Computed values

formula; space group; system; theory; result; experiment
Ni3PtBa2; R-3m; -2% uniaxial strain along [0001]; HSE06; "DOS near E_F (about ±0.2 eV) 0.131 states/eV per atom; strain energy 2.090 meV atom⁻¹; uniaxial stress (+ tensile, − compressive) -1.819 GPa"; -
Zn5NiTi2; I4/mmm; -; r²SCAN; DOS near E_F (about ±0.2 eV) 0.658 states/eV per atom; -
gamma-zirconium monohydride; -; +1.6% biaxial strain in the (001) plane; LDA; "DOS near E_F (about ±0.2 eV) 0.546 states/eV per atom; strain energy 2.259 meV atom⁻¹; mean in-plane stress (negative in compression) 2.084 GPa"; -
D019 Fe3Ge; P63/mmc; -2.4% biaxial strain in the (0001) plane; MS2; "DOS near E_F (about ±0.2 eV) 0.477 states/eV per atom; spin polarization P close to the Fermi level -15.42 %; maximum atom-resolved spin moment 2.206 Bohr magnetons; strain energy 19.40 meV atom⁻¹; mean in-plane stress (negative in compression) -12.05 GPa"; unstrained Fe3Ge (hexagonal kagome, Mn3Sn type, P63/mmc): ordered moment 2 μB (for Fe)
GaIn4Sb5; R-3m; -; r²SCAN; DOS near E_F (about ±0.2 eV) 0.570 states/eV per atom; -
CuSnO2; P21/m; -; PBEsol; DOS near E_F (about ±0.2 eV) 0.436 states/eV per atom; -
chrome carbide; Cmcm; -; AM05; DOS near E_F (about ±0.2 eV) 0.713 states/eV per atom; -
VRhCoNi; Pmmm; on the lattice of VRhCoPt; LDA; "DOS near E_F (about ±0.2 eV) 0.780 states/eV per atom; average Fermi velocity 2.393 10⁵ m/s; spin polarization P close to the Fermi level -48.76 %; maximum atom-resolved spin moment 0.832 Bohr magnetons"; -